Calculated properties

DFT-PBEsol predicts that Li2BiSbO6 (space group No. 83) (in the unit cell of Li2TaSbO6) has a calculated lowest direct bandgap of 0.695 eV. When BiFeO3 (perovskite) is measured, the saturation moment per atom is 0.01 μB (in a saturating field, 5 K, weak ferromagnetism of canted antiferromagnet, epitaxial film, SQUID magnetometry). DFT-r2SCAN gives bismuth ferrite (BiFeO3) (space group No. 99) (at p = 3 GPa) a net spin moment of 0.0 Bohr magnetons per atom. DFT-PBEsol gives ordered Hg0.5Zn0.5Te (space group No. 160) an atomic volume of 31 A^3/atom. MACE-MPA-0 (machine-learned potential) gives TiTaRuCo5 (space group Pmm2) (+2% biaxial strain in the (100) plane) an atomic volume of 13 A^3/atom. DFT-HSE06 predicts that lead titanate (PbTiO3) (space group No. 221) (in the unit cell of PbSnO3) has a calculated lowest direct bandgap of 2.693 eV. DFT (LDA) gives ordered In0.5Ga0.5Se (space group No. 186) (remark: without LO-TO splitting) a highest-frequency Γ mode without LO–TO splitting of 277 1/cm. HSE06@PBE predicts that Ga3PAs2 (space group No. 8) (Imm2 configuration) has a calculated energy band gap of 1.7 eV. Measurements on unstrained Co0.75Mn0.25 (alloy, Fm-3m) find a saturation moment per atom of 0.5 μB (magnetisation). revPBE gives MnCo3 (space group P4/mmm) (+2% biaxial strain in the (001) plane, other dimensions held) a net spin moment of 2.2 Bohr magnetons per atom. In experiments on TaFeSb (F-43m), the band gap is 0.53 eV (room-temperature FTIR reflectance). GW (G0W0 from PBE) gives half-Heusler TaFeSb (space group F-43m) a calculated energy band gap of 0.6 eV. PBE+D3(BJ) predicts that ordered InTe0.5Se0.25S0.25 (space group No. 156) ([11-20] axis strained uniaxially by +0.5%) has an atomic volume of 31 A^3/atom. DFT-PBEsol gives Mg2Cd2SeTe3 (space group C2) a formation energy per atom of -0.7 eV/atom. DFT-PBE gives Co3NiSi4 (space group No. 146) (at p = 1.5 GPa) an electronic DOS in a window of about ±0.2 eV centered on the Fermi energy of 0.388 states/eV per atom. DFT (LDA) gives MgZn3S2Se2 (space group P3m1) (-2.25% uniaxial strain along [0001]) a calculated energy band gap of 1.3 eV. revPBE predicts that epsilon-FeSi (space group P213) has a softest optical mode frequency at q = 0 (negative if unstable) of 230.1 1/cm. DFT-PBE gives YZn4Al8 (space group No. 139) a formation energy per atom of -0.1 eV/atom. PBE+D3(BJ) predicts that Li2H2PCl (space group Pm) has a formation energy per atom of -0.7 eV/atom. r2SCAN+D3(BJ) gives LiBaGaF6 (space group No. 149) (remark: doubtful: it includes the strain energy of another functional's geometry) a formation energy per atom of -3.4 eV/atom. PBE+D3(BJ) predicts that ordered ReSSe0.5Te0.5 (space group No. 156) has an electronic DOS in a window of about ±0.2 eV centered on the Fermi energy of 0.731 states/eV per atom, a spin polarization ratio near the Fermi energy of 12.60 % and a largest atomic spin magnetic moment of 0.427 μB. vdW-DF-C09 gives SnMgO2 (space group No. 99) a formation energy per atom of -2.0 eV/atom. DFT-PBEsol gives ordered In0.5Al0.5N (space group No. 156) (+0.5% (0001) biaxial strain) an a of 3.324 Å, a lattice parameter c of 5.433 Å, a calculated density of 5.425 g cm⁻³, a mean nearest-neighbor separation of 1.957 Å, a shortest N nearest-neighbour distance of 1.868 Å and a largest N–ligand distance in the first coordination shell of 2.179 Å. DFT-r2SCAN gives NbVS5 (space group Pmn21) (remark: doubtful: it relaxed to a cell whose proportions differ from the given one's by over 8%) an electron effective mass m* of 1.26 mₑ. Measurements on unstrained Se (P3121) find a volume of 26.10 Å³/atom (diffraction). PBE+D3 predicts that Se (space group P3121) (-2.4% biaxial strain in the (0001) plane) has an atomic volume of 25 A^3/atom. When unstrained ZnO (NaCl type, Fm-3m) is measured, a = 4.28 Å. When unstrained ZnO (rock salt, Fm-3m) is measured, the density is 6.91 g/cm³. DFT-PBE predicts that rocksalt zinc oxide (+2% (111) biaxial strain) has an a of 4.373 Å, a calculated density of 6.467 g cm⁻³, a mean nearest-neighbor separation of 2.187 Å, a shortest O nearest-neighbour distance of 2.187 Å, a largest O–ligand distance in the first coordination shell of 2.187 Å and a strain perpendicular to the (111) plane of -1.608 %. In the lab, LaPd3 (Pm-3m) shows a volume of 18.89 Å³/atom (diffraction). r2SCAN+SOC predicts that L12 LaPd3 (space group Pm-3m) has an atomic volume of 19 A^3/atom.